Calculated properties

We ran MACE-MPA-0 (machine-learned potential) on trigonal Mg4Zn4S7Se (space group P3m1, No. 156) ((10-10)-plane biaxial strain: -3%) and found that its strain energy Es is 12.56 meV atom⁻¹ and its mean in-plane normal stress in the tension-positive convention is -3.021 GPa.

When D019 Ti3In ((0001)-plane biaxial strain: -0.5%) is calculated with SOGGA11, the average volume per atom is 18.9 Å3/atom.

When orthorhombic SnGeSi8 (space group Imm2, No. 44) is calculated with DFT-r2SCAN, the formation energy from the elements is 0.07 eV atom⁻¹.

We ran DFT-HSE06 on CdPb3Se4 (space group I-42m) (remark: doubtful) and found that its average electron effective mass is 0.52 m₀.

When tetragonal Pt2Ni3 (space group I4/mmm, No. 139) is calculated with SevenNet-0 (machine-learned potential), the incompressibility is 234 GPa.

When tetragonal Cs2SnCl2At2 (space group I4/mmm, No. 139) (under an applied pressure of 2 GPa) is calculated with HSE12, the average electron effective mass is 0.25 m₀.

We ran DFT-r2SCAN on A15 Zr3Au ((110)-plane biaxial strain: -2%) and found that its ρ_calc is 9.544 g/cm^3, its nearest-neighbor distance averaged over all atoms is 2.806 Å, its minimum first-shell distance around Au is 3.016 Å, its first-shell Au bond distance (max.) is 3.143 Å and its strain component in the direction normal to (110) is 1.932 %.

We ran DFT-r2SCAN on Hf3Co2Pt2Si5 (space group Pmm2) and found that its ρ_calc is 9.957 g/cm^3, its nearest-neighbor distance averaged over all atoms is 2.420 Å, its a is 4.058 Å, its cell parameter along the b axis is 8.153 Å, its c lattice constant is 5.969 Å and its mean bond length between the Pt site and its 8 nearest neighbours is 2.606 Å.

When Sc4C3P (space group R-3m) is calculated with r²SCAN+SOC, the average volume per atom is 14.2 Å3/atom.

When rhombohedral CsKO8BrCl (space group R3m, No. 160) is calculated with evGW0@r²SCAN, the theoretical energy band gap is 8.67 eV.

We ran HISS on trigonal Nb3Cr8Zn (space group P3m1, No. 156) and found that its DOS within ~0.4 eV of EF is 0.530 states/eV per atom.

When Y2IrZn (space group P4/mmm) is calculated with DFT-r2SCAN, the ρ_calc is 8.501 g/cm^3, the nearest-neighbor distance averaged over all atoms is 2.995 Å, the a is 3.498 Å, the c lattice constant is 6.953 Å and the mean bond length between the Ir site and its 8 nearest neighbours is 2.967 Å.

When monoclinic MnZnCd2In3 (space group C2/m, No. 12) is calculated with r²SCAN+rVV10, the theoretical energy band gap is 0.00 eV.

We ran SevenNet-l3i5 (machine-learned potential) on rhombohedral SrCdS2O8 (space group R-3, No. 148) (remark: without LO-TO splitting) and found that its highest phonon wavenumber at q = 0 (without LO–TO splitting) is 1096 1/cm.

When Ruddlesden–Popper Li2SrNb2O7 (space group I4/mmm, No. 139) is calculated with DFT-HSE06, the theoretical direct band gap is 3.461 eV.

When HfNi2Zn (space group P4/mmm) is calculated with r²SCAN+rVV10, the DOS within ~0.2 eV of EF is 0.591 states/eV per atom and the average Fermi velocity is 4.391 10⁵ m/s.

We ran DFT-r2SCAN on cubic RhPdIn2 (space group Pm-3m, No. 221) and found that its ρ_calc is 10.75 g/cm^3, its nearest-neighbor distance averaged over all atoms is 2.791 Å and its a is 6.472 Å.

When Pb4Sb6S13 (space group P1) is calculated with HISS+SOC, the theoretical energy band gap is 1.74 eV.

When monoclinic C10H24N2NiO6 (space group C2, No. 5) (under an applied pressure of 3 GPa) is calculated with r²SCAN+rVV10, the total magnetic moment per atom is 0.05 Bohr magnetons per atom.

When orthorhombic La3RuGa (space group Fmmm, No. 69) ([001]–[100] shear strain: +4.5%) is calculated with PET-MAD-S 1.6 (machine-learned potential), the strain energy Es is 2.031 meV atom⁻¹ and the shearing stress (τ) is 0.563 GPa.

We ran HSEsol on Hf2Ni12Si7 (space group P-3) and found that its DOS within ~0.4 eV of EF is 0.347 states/eV per atom.

When hexagonal MnSiN2 (space group P6_3/mmc, No. 194) is calculated with SevenNet-l3i5 (machine-learned potential) (remark: not the ground state; doubtful: it relaxed to a cell whose proportions differ from the given one's by over 8%), the average volume per atom is 11.1 Å3/atom. Experimentally, MnSiN2 (Pna21) has a volume of 10.83 Å³/atom (diffraction).

When Pb4SSe2Te (space group P4/mmm) is calculated with MACE-MPA-0 (machine-learned potential), the elastic constant C44 is 12.07 GPa, the VRH Poisson's ratio is 0.294, the vL (polycrystal) is 2.998 km/s, the speed of sound (shear waves, polycrystal) is 1.618 km/s and the elastic Debye temperature θD is 171.2 K.

We ran OFR2 on tetragonal MgY2Ag (space group P4mm, No. 99) and found that its average volume per atom is 24.9 Å3/atom.